Simulation summary

crystal & space group & system & observed & functional & remark & result \\
\hline
CaBe$_{2}$CS(11-20) & No. 156 & 6.9 Å thick layer & - & HSE06@PBE & - & calculated E$_{g}$ 2.68 eV \\
3R-niobium diselenide & No. 160 & - & - & PBE+D3(BJ) & - & formation energy from the elements -0.86 eV atom⁻¹ \\
WGeSi & No. 8 & - & - & MACE-MPA-0 (machine-learned potential) & - & shear modulus (VRH average) 160.7 GPa; VRH-averaged elastic modulus E 390.9 GPa; Voigt-Reuss-Hill Poisson ratio ν$_{VRH}$ 0.216 \\
orthorhombic tridymite (SiO2) & C2221 & - & a = 5.034, b = 8.755, c = 8.212 Å (diffraction, on the paper's own axes), density = 2.26 g/cm³ (α-tridymite) & PBE & - & a-axis length 5.032 angstrom; b-axis length 8.909 angstrom; c-axis length 8.406 angstrom; volumetric mass density 2.118 g/cc; average nearest-neighbour interatomic distance 1.631 angstrom; shortest nearest-neighbor distance 1.625 angstrom \\
Be$_{8}$Cu$_{2}$MgCd & No. 115 & Ni substituting for Cu (NiCu), sublattice concentration 1/8 & - & r2SCAN & - & electronic density of states near the Fermi level (within about 0.4 eV) 0.147 states/eV per atom \\
Ir5CoAl6 & Cmmm & - & - & PBE & - & electronic density of states near the Fermi level (within about 0.4 eV) 0.255 states/eV per atom; spin polarization near the Fermi level 25.60 %; largest single-site spin moment (m$_{max}$) 0.647 μB \\
hcp iron(0001) & - & 9.6 Å thick layer & Fe (Im-3m): work function = 4.7 eV (approximate value, photoelectric) & PBE & doubtful & work function φ 5.13 eV \\
ScGe$_{2}$SbSe$_{5}$ & No. 156 & - & - & HSEsol & - & calculated minimum direct band gap 0.963 eV \\
Nb2Mo3 & C2/m & - & - & PET-OMat-S (machine-learned potential) & - & V/N 16.7 Å³/atom \\
MgGeN$_{2}$ (magnesium germanium nitride) & No. 156 & (11-20) surface, 8.1 Å thick layer & - & PBE & - & surface formation energy 1.08 J/m² \\
Mo4Se3STe4 & - & sheet & - & HSE06 & - & calculated E$_{g}$ 1.92 eV \\
CoNiSi$_{4}$(110) & No. 141 & 5.7 Å thick layer & - & r2SCAN & - & electronic density of states near the Fermi level (within about 0.2 eV) 0.543 states/eV per atom \\
TiCo$_{2}$Mn(110) & No. 225 & 8.0 Å thick layer & - & LDA & - & surface formation energy 2.59 J/m² \\
RhWO$_{2}$S$_{2}$(010) & No. 65 & 4.0 Å thick layer & - & PBE & - & work function φ 5.93 eV \\
IrPd$_{2}$NiGe$_{2}$ & No. 11 & neutral Ir-on-Pd antisite (IrPd) (7-fold site), cell size N$_{atoms}$ = 24 & - & vdW-DF-cx & - & electronic density of states near the Fermi level (within about 0.4 eV) 0.480 states/eV per atom \\
Ti$_{2}$NbN$_{3}$ & No. 139 & Bi substituting for Nb (BiNb), sublattice concentration 1/5 & - & PBEsol & - & substitution energy 7.48 eV \\
MgTaN$_{2}$(110) & No. 123 & 6.5 Å thick layer & - & PET-OMAD-S (machine-learned potential) & - & surface formation energy 1.20 J/m² \\
RuNiGe$_{4}$(11-20) & No. 166 & 8.1 Å thick layer & - & PBEsol & - & work function φ 4.62 eV \\
HfSe2 & P21/c & (001) surface, 13.2 Å film & - & RPBE & - & ionization potential (IP) 5.24 eV \\
Th3P4-type hafnium(IV) nitride & - & neutral native N interstitial (N$_{\mathrm{i}}$), cell size N$_{atoms}$ = 28 & undoped Hf3N4 (cubic Th3P4 type, I-43d): band gap = 1.8 eV (nearly direct; spectroscopy combined with theory, soft X-ray spectroscopy) & r2SCAN+rVV10 & - & calculated largest E$_{g}$ near the Fermi energy 1.207 eV; calculated energy gap between occupied and unoccupied states 0.000 eV \\
In$_{2}$AlP$_{2}$Sb & No. 119 & Pb substituting for In (PbIn), sublattice concentration 1/10 & - & vdW-DF-cx & doubtful: it includes the strain energy of another functional's geometry & substitution energy 1.18 eV \\
TiPdAlAs(100) & No. 31 & 5.4 Å thick layer & - & PBE & - & average nearest-neighbour interatomic distance 2.463 angstrom; separation of the film's two opposite outermost atomic planes 4.410 angstrom; shortest nearest-neighbor distance 2.404 angstrom \\
W$_{2}$MoTaN$_{4}$ & No. 156 & - & - & PBE & - & formation energy from the elements -0.47 eV atom⁻¹ \\
AuCdSb(110) & No. 216 & 9.4 Å thick layer & - & PET-OMat-S (machine-learned potential) & - & surface formation energy 0.24 J/m² \\